Simulation summary

With rev-vdW-DF2, we obtain for GeSe (space group Ibam) a volume of 24.3 Å³/atom. In the lab, GeSe (Pnma) shows a volume of 22.91 Å³/atom (diffraction).
Calculations on Ca2ZnO2Cl2 (space group #139) (at 10 GPa) with r2SCAN yield a volume of 14.7 Å³/atom.
With Stillinger-Weber (force field), we obtain for ordered HgS0.5Se0.5 (space group #115) (-0.5% biaxial strain in the (001) plane) a volume of 26.5 Å³/atom.
Calculations on manganese diselenide (space group #205) with MACE-MPA-0 (machine-learned potential) yield a volume of 18.9 Å³/atom.
Calculations on antiperovskite Mn3InC (space group Pm-3m) with WC (remark: doubtful) yield a volume of 11.6 Å³/atom.
With r2SCAN+rVV10, we obtain for h-boron nitride (space group #194) (+3.6% uniaxial strain along [1-100]) a volume of 9.1 Å³/atom. Measurements on unstrained BN (P63/mmc) find a volume of 9.04 Å³/atom (diffraction).
Calculations on CuAuO2 (space group #166) (at 4 GPa) with r2SCAN yield a volume of 11.5 Å³/atom.
Calculations on elemental silicon-XII (+0.5% biaxial strain in the (0001) plane) with SevenNet-0 (machine-learned potential) yield a volume of 18.8 Å³/atom. Measurements on unstrained Si (Fd-3m) find a volume of 20.02 Å³/atom (298 K, diffraction).
With MACE-MPA-0 (machine-learned potential), we obtain for ScBN2 (space group #156) (at 4 GPa) a volume of 9.8 Å³/atom.
With PBE, we obtain for BaPtSb (space group P-6m2) a volume of 30.4 Å³/atom.
Calculations on YScAlN3 (space group #156) (+0.5% biaxial strain in the (0001) plane) with PBEsol yield a volume of 11.3 Å³/atom.
With PBEsol, we obtain for Ti8C5 (space group #166) a volume of 12.1 Å³/atom.